First-principles data

Compound & Symmetry & System & Method & Remark & Result & measured \\
\hline
cubic NiCuAl$_2$ & Fm$\bar{3}$m & point defect Au$_{Cu}$, 1 of 8 replaced & BLYP & doubtful: it includes the strain energy of another functional's geometry & substitution energy E$_{sub}$ 0.4 eV & - \\
orthorhombic TiPSe(001) surface & Immm & 12.0 Å thick & r²SCAN+SOC & - & E$_{vac}$ − E$_F$ 5.3 eV & - \\
monoclinic NbMo$_2$SSe$_5$ & Cm & 2D form, 1-layer slab & rVV10 & doubtful & E$_{vac}$ − E$_F$ 5.6 eV & - \\
orthorhombic Y$_5$Ge$_6$ & Cmmm & point defect Sb$_{Ge}$ (9-fold site), 1 of 18 replaced & r²SCAN & - & length of lattice vector a 4.015 Å; unit-cell parameter b 29.18 Å; c-axis lattice parameter 4.255 Å; average distance from the dopant site to its 9 nearest neighbors 3.052 Å; change in average atomic volume 1.459 % & - \\
tetragonal CaRh$_2$Ge$_2$ & I4/mmm & - & GGA-PBEsol & - & density of states within about 0.2 eV of the Fermi energy 0.318 states/eV per atom & - \\
monoclinic LaAg$_6$Al$_6$ & C2/m & point defect B$_{i}^{×}$, 26-atom simulation cell & r²SCAN+D4 & - & density of states within about 0.4 eV of the Fermi energy 0.271 states/eV per atom & - \\
CeCoGeH & P4/nmm & - & PET-OMat-S (machine-learned potential) & - & E$_f$ -0.6 eV per atom & - \\
cubic CdHfF$_6$(001) surface & Fm$\bar{3}$m & 4.2 Å thick & PET-OMAD-S+D3(BJ) (machine-learned potential) & - & surface formation energy 0.4 J/m² & - \\
hexagonal VNi$_7$ & P$\bar{6}$m2 & neutral vanadium-on-nickel antisite defect (site 1 of 3), 24-atom simulation cell & GGA-PBEsol & - & density of states within about 0.4 eV of the Fermi energy 1.258 states/eV per atom & - \\
tetragonal NaLaTiO$_4$(100) surface & P4/nmm & 7.5 Å thick & HSE & - & surface formation energy 0.9 J/m² & - \\
Nb4GaC2P & P-6m2 & - & optB88-vdW & - & density of states within about 0.2 eV of the Fermi energy 0.385 states/eV per atom & - \\
rhombohedral Ca$_2$MgZn$_3$ & R$\bar{3}$m & point defect Ga$_{Zn}$, 1 of 12 replaced & MGGAC & - & density of states within about 0.4 eV of the Fermi energy 0.518 states/eV per atom & - \\
rhombohedral CuGeAsSe & R3m & - & GGA-PBEsol & - & E$_f$ -0.1 eV per atom & - \\
CaTa4O11 & P6322 & Zr substituting for Ta (site 2 of 2), 1 in 8 & r²SCAN+D3(BJ)-ATM & - & calculated maximum gap around the Fermi energy 3.249 eV; calculated HOMO-LUMO energy gap ΔE$_{HL}$ 0.553 eV & undoped CaTa4O11 (P6322): band gap 4.5 eV (optical transmission) \\
tetragonal Tl$_2$AlGaSe$_4$ & I$\bar{4}$2m & - & r²SCAN+rVV10 & doubtful: the cell and its end members may not have kept one structure & excess enthalpy over a mechanical mixture of I4/mcm TlGaSe$_2$ and I4/mcm TlAlSe$_2$ 1.790 meV per atom & - \\
trigonal Hf$_4$S$_5$Se$_3$ & P3m1 & point defect V$_{S}^{×}$ (site 1 of 5), 36-atom supercell, referenced to the pure elements & rVV10 & - & formation energy 4.2 eV & - \\
1T-TiS2 & P-3m1 & Ba substituting for Ti, 25% Ba & r²SCAN+D3(BJ) & - & change in average atomic volume 16.20 % & - \\
monoclinic AgAlSe$_2$O$_8$ & C2/m & point defect Ta$_{Se}$, 1 of 8 replaced & GGA-PBEsol & - & substitution energy E$_{sub}$ -6.1 eV & - \\
tetragonal MgWRh$_2$(110) surface & P4/mmm & 8.1 Å thick & r²SCAN & - & surface formation energy 2.1 J/m² & - \\
tetragonal MoRhPt(110) surface & I4mm & 7.7 Å thick & HSE & - & calculated band gap 0.0 eV & - \\
tetragonal SrCuRhSb$_2$(100) surface & P4/nmm & 9.1 Å thick & WC & - & E$_{vac}$ − E$_F$ 3.8 eV & - \\
tetragonal ScTi$_2$PtN & I4/mcm & point defect V$_{Pt}^{×}$, 30-atom simulation cell & r²SCAN & - & average displacement of first-nearest-neighbor atoms away from the defect site -0.016 Å; maximum host-atom displacement Δr$_{max}$ 0.065 Å & - \\
Zr4CuSe4S4 & F-43m & (001) surface, 10.4 Å film & GGA-PBEsol & - & E$_{vac}$ − E$_F$ 4.8 eV & - \\
monoclinic Cu$_2$CdSnSSe$_3$ & Cm & point defect I$_{Se}$ (site 2 of 2), 1 of 12 replaced & MACE-MPA-0 (machine-learned potential) & - & substitution energy E$_{sub}$ 0.4 eV & - \\
tetragonal AuAg$_2$In(100) surface & I$\bar{4}$m2 & 6.3 Å thick & WC & doubtful: it includes the strain energy of another functional's geometry & surface formation energy 1.1 J/m² & - \\
monoclinic Ti$_4$S$_6$TeSe & Cm & - & MACE-MPA-0 (machine-learned potential) & doubtful: it includes the strain energy of another functional's geometry & excess enthalpy over a mechanical mixture of Pm Ti$_2$S$_3$Se and Pm Ti$_2$S$_3$Te 1.976 meV per atom & - \\
hexagonal SnGe & P$\bar{6}$m2 & point defect V$_{Sn}^{×}$ (site 3 of 3), 36-atom simulation cell & r²SCAN & - & average displacement of first-nearest-neighbor atoms away from the defect site -0.410 Å; maximum host-atom displacement Δr$_{max}$ 0.445 Å & - \\
tetragonal VIr & - & point defect Mg$_{V}$, 1 of 16 replaced & r²SCAN & - & substitution energy E$_{sub}$ 0.7 eV & - \\
Pb4CdSe2Te3 & Cm & neutral Te-on-Pb antisite (site 1 of 4), 30-atom cell & HSE & - & average displacement of first-nearest-neighbor atoms away from the defect site 0.012 Å; maximum host-atom displacement Δr$_{max}$ 0.481 Å & - \\
monoclinic Li$_2$ScRhO$_4$ & P2/m & - & PBEsol+DMFT & - & max. long-lived d moment (PM state) 0.020 μB; max. d-shell μ$_{inst}$ 1.053 μB & - \\
orthorhombic HgZn$_3$STe$_3$(010) surface & Amm2 & 21.2 Å thick & HSE & - & surface formation energy 0.3 J/m² & - \\
monoclinic BeAs$_2$ & P2$_1$/c & point defect V$_{As}^{×}$ (site 3 of 4), 48-atom simulation cell & SCAN+rVV10 & - & net μ$_{spin}$ per cell 1 μB; maximum atom-resolved spin moment 0.250 μB & - \\